DFT results

- Mg₃PdO₂(BO₃)₂ [No. 12]: r²SCAN atomic volume 9.7 A^3/atom
- AgBiZrS₄ [No. 74]: r²SCAN atomic volume 24.3 A^3/atom
- InNbO₄ [No. 12]: r²SCAN atomic volume 14.3 A^3/atom [observed: InNbO4 (P2/c): volume = 11.96 Å³/atom (diffraction)]
- ZnC₂S₂O₆F₆ [No. 148]: r2SCAN+rVV10 atomic volume 12.3 A^3/atom